## IrTiP in P-62m
PET-MAD-S 1.6 (machine-learned potential) results
cell volume per atom: 14.0 A^3/atom

## Pt₂Ge₂TeS in P2₁, at 5 GPa
r2SCAN+SOC results
cell volume per atom: 18.4 A^3/atom

## ZnAl2O4 spinel in Fd-3m, -2% biaxial strain in the (110) plane
DFT-r2SCAN results
cell volume per atom: 9.2 A^3/atom
experiment: unstrained ZnAl2O4 (Fd-3m): volume = 9.46 Å³/atom (diffraction)

## Al₂In₃P₄Sb in Imm2, -1.6% uniaxial strain along [100]
SevenNet-0 (machine-learned potential) results
cell volume per atom: 25.6 A^3/atom

## Al₄In₂P₃As₃ in P3m1
PET-OMAD-S (machine-learned potential) results
cell volume per atom: 23.3 A^3/atom

## Al5N2P2Sb in R3m, +0.75% uniaxial strain along [11-20]
HSE12s results
cell volume per atom: 17.2 A^3/atom

## KIBr₂ in R-3m
HSEsol results
cell volume per atom: 35.4 A^3/atom

## Ir₅Mo in Cmmm, at 4 GPa
GAM results
cell volume per atom: 14.3 A^3/atom

## AlV₃Nb₂ in R-3m
DFT-PBEsol results
cell volume per atom: 14.9 A^3/atom

## GeAs₂S₄ in R-3m
rVV10 results
cell volume per atom: 21.1 A^3/atom

## Ti₄BN₃ in R-3m
vdW-DF3-opt2 results
cell volume per atom: 9.9 A^3/atom

## Ga₅P₄Sb in Imm2
SG4 results
cell volume per atom: 21.4 A^3/atom

## EuCuGe3 in I4mm
HSE12s results
cell volume per atom: 20.0 A^3/atom

## Cd2Hg2Se3Te in P3m1
DFT-HSE06 results
cell volume per atom: 30.7 A^3/atom

## AlZn₃ in C2/m
DFT-HSE06 results
cell volume per atom: 15.7 A^3/atom

## PtTi₃B₄ in Pmmm
PET-OMat-S (machine-learned potential) results
cell volume per atom: 10.3 A^3/atom

## Ti₂ZrHf₃N₆ in P4/mmm
DFT-HSE06 results
cell volume per atom: 11.0 A^3/atom

## WNb2C3 in Cm
r2SCAN+SOC results
cell volume per atom: 11.2 A^3/atom

## In₂TaTi in P4/mmm
DFT-r2SCAN results
cell volume per atom: 19.1 A^3/atom

## chalcopyrite CuBSe₂ in I-42d, +1% biaxial strain in the (001) plane
DFT-PBEsol results
cell volume per atom: 16.7 A^3/atom

## CSi₇ in Amm2
DFT-PBEsol results
cell volume per atom: 17.3 A^3/atom

## Rh₂IrV in P4/mmm
DFT-HSE06 results
cell volume per atom: 13.3 A^3/atom

## Ag₃Ni in Pm-3m
DFT-HSE06 results
cell volume per atom: 15.8 A^3/atom

## PS in C2/c, at 2 GPa
HSE06+D3 results
cell volume per atom: 21.1 A^3/atom
experiment: PS (C2/c) at ambient pressure: volume = 23.57 Å³/atom (diffraction)

## Ba4SeTe3 in Cmmm, +0.8% biaxial strain in the (001) plane
DFT-r2SCAN results
cell volume per atom: 42.6 A^3/atom

## AuScTe₃ in Cmc2₁
r2SCAN+rVV10 results
cell volume per atom: 27.7 A^3/atom

## Sr₂C₃ in Pnnm
vdW-DF3-opt1 results
cell volume per atom: 19.5 A^3/atom

## HfWNbC₃ in P3m1
r2SCAN+rVV10 results
cell volume per atom: 14.1 A^3/atom

## CaCs₂H₂F₂ in I4/mmm, at 4 GPa
PET-MAD-S 1.6+D3(BJ) (machine-learned potential) results
cell volume per atom: 19.7 A^3/atom

## Zr2ZnGe in P4/mmm
DFT-r2SCAN results
cell volume per atom: 18.5 A^3/atom

## RhPtB₂ in I-4m2
r2SCAN+D3(BJ)+SOC results
cell volume per atom: 13.2 A^3/atom

## RhCr in Pmma, at 6 GPa
BLYP results
cell volume per atom: 13.1 A^3/atom